DFT results

crystal & symmetry & system & method & remark & result & observed \\
\hline
MoReS$_4$ & P$\bar{6}$m2 & - & vdW-DF-C09 & - & electronic DOS in a window of about ±0.2 eV centered on the Fermi energy 0.600 states/eV per atom & - \\
In$_2$AlAsSb$_2$ & P3m1 & - & PBEsol+D3(BJ) & - & average volume per atom 29.4 Å^3/atom & - \\
KNiP$_3$O$_9$ & R3 & - & HSE06 & - & net spin moment 0.14 μ_B/atom & - \\
SnZrGe$_2$Si$_2$N$_8$ & Pm & (010) biaxial strain, ε = -3% & PBE & - & average volume per atom 12.8 Å^3/atom & - \\
Cd$_3$MgS$_3$Se & R3m & - & PET-OMAD-S (machine-learned potential) & - & average volume per atom 25.0 Å^3/atom & - \\
Nb$_2$CN & P3m1 & - & r2SCAN & - & electronic DOS in a window of about ±0.2 eV centered on the Fermi energy 0.648 states/eV per atom; ⟨v$_F$⟩ 3.499 10⁵ m/s & - \\
TiCo$_2$Al & P4/mmm & - & PBE & - & net spin moment 0.25 μ_B/atom & TiCo2Al (L2_1, Fm-3m): saturation moment per atom = 0.175 μB \\
ordered Hf$_{0.25}$Ti$_{0.75}$O$_2$ & Cm & (001) biaxial strain, ε = -0.75% & PBE & - & orientationally averaged effective hole mass (harmonic average) 1.479 m_e; strain energy per atom 1.135 meV atom⁻¹; average in-plane stress (σ$_{xx}$ + σ$_{yy}$)/2 (tensile > 0) -1.845 GPa & - \\
Ga$_3$SbAs$_2$ & P3m1 & - & PBEsol & - & lowest q = 0 optical phonon frequency ν$_{opt}$ (minus sign if imaginary) 41.52 cm-1 & - \\
ScMn$_6$Ge$_6$ & P6/mmm & uniaxial [1$\bar{1}$00] strain of +2% & PET-OMat-S (machine-learned potential) & - & average volume per atom 14.4 Å^3/atom & unstrained ScMn6Ge6 (P6/mmm): volume = 14.33 Å³/atom (diffraction) \\
HfZrGeTiO$_8$ & I$\bar{4}$ & - & SevenNet-0 (machine-learned potential) & - & ΔE$_f$ -2.93 eV per atom & - \\
ordered Sc$_{0.6}$In$_{0.4}$N & R$\bar{3}$m & (0001) plane strained biaxially by +1.5%, remaining dimensions unchanged & PBE & - & strain energy per atom 7.725 meV atom⁻¹; average in-plane stress (σ$_{xx}$ + σ$_{yy}$)/2 (tensile > 0) 6.580 GPa & - \\
fluorite-type PtSn$_2$ & - & - & PBEsol & without LO-TO splitting & highest phonon wavenumber at q = 0 (without LO–TO splitting) 152 cm-1 & - \\
Pb$_3$ZrTi$_2$O$_9$ & Pm & applied [100]–[010] shear of +3% & MACE-MPA-0 (machine-learned potential) & - & strain energy per atom 2.089 meV atom⁻¹; τ 1.505 GPa & - \\
YZn & Fm-3m & - & PET-OMAD-S (machine-learned potential) & - & average volume per atom 24.7 Å^3/atom & YZn (Pm-3m): volume = 22.56 Å³/atom (diffraction) \\
Bi2CoFeO6 & R3 & - & RPBE & - & calculated band gap 0.43 eV & - \\
β-trisilicon tetranitride & - & (10$\bar{1}$0) biaxial strain, ε = -1% & PW91 & - & calculated band gap 4.31 eV & unstrained Si3N4 (amorphous): band gap = 5.0 eV (stoichiometric) \\
PtCuAl$_2$ & P2/m & - & PBEsol & without LO-TO splitting & highest phonon wavenumber at q = 0 (without LO–TO splitting) 365 cm-1 & - \\
ordered Cd$_{0.25}$Zn$_{0.75}$S & P$\bar{4}$3m & - & GW (G0W0 from PBEsol) & - & calculated E$_g$ (direct) 2.703 eV & Cd0.25Zn0.75S (alloy, P63mc): band gap = 3.2 eV (film, optical absorption) \\
WMoS$_2$Te$_2$ & P$\bar{6}$m2 & uniaxial [0001] strain of +1% & PET-OMAD-S+D3(BJ) (machine-learned potential) & without LO-TO splitting & highest phonon wavenumber at q = 0 (without LO–TO splitting) 426 cm-1 & - \\
ScSi$_2$NbO$_8$ & I$\bar{4}$m2 & (001) biaxial strain, ε = +3.6% & PBEsol & - & orientationally averaged effective hole mass (harmonic average) 2.152 m_e; strain energy per atom 27.76 meV atom⁻¹; average in-plane stress (σ$_{xx}$ + σ$_{yy}$)/2 (tensile > 0) 11.15 GPa & - \\
LaScAl$_2$O$_6$ & P$\bar{3}$m1 & (10$\bar{1}$0) biaxial strain, ε = +1% & r2SCAN & - & CBM effective mass 2.11 m_e & - \\
ZrN & P63/mmc & - & TPSS & - & electronic DOS in a window of about ±0.2 eV centered on the Fermi energy 0.277 states/eV per atom & - \\
3R-MoS2 & R3m & at 4 GPa & GFN1-xTB (tight binding) & doubtful: it relaxed to a cell whose proportions differ from the given one's by over 8% & lowest q = 0 optical phonon frequency ν$_{opt}$ (minus sign if imaginary) 249.9 cm-1 & - \\
Ru$_2$Cu & Fm$\bar{3}$m & - & r2SCAN & - & electronic DOS in a window of about ±0.2 eV centered on the Fermi energy 1.487 states/eV per atom; ⟨v$_F$⟩ 3.596 10⁵ m/s & - \\
plumbous oxide (PbO) & - & two-dimensional structure & LAK & - & calculated band gap 2.89 eV & - \\
SnSi9 & I-4m2 & on the lattice of GeSi9 & PBE & - & G$_H$ 55.88 GPa; Hill Young's modulus E$_H$ 141.2 GPa; C$_{11}$ 181.2 GPa; C$_{12}$ 46.33 GPa; C$_{13}$ 71.28 GPa & - \\
InAuO & Pma2 & - & optB88-vdW & - & average volume per atom 20.7 Å^3/atom & - \\
VNbN$_2$ & P3m1 & - & MACE-MPA-0 (machine-learned potential) & doubtful: it relaxed to a cell whose proportions differ from the given one's by over 8% & C$_{44}$ 40.37 GPa & - \\
2H-carborundum & - & (0001) biaxial strain, ε = +1% & r2SCAN & - & calculated E$_g$ (direct) 4.347 eV & unstrained SiC (3C, F-43m): smallest direct gap = 6.0 eV (298 K) \\
MgHg$_5$Se$_3$Te$_3$ & P3m1 & in the MgCd$_5$Se$_3$Te$_3$ lattice & HSEsol & - & calculated band gap 0.00 eV & - \\
Ge$_9$SnSi$_2$ & Cm & uniaxial [010] strain of +1.5% & PBEsol & - & average volume per atom 23.5 Å^3/atom & - \\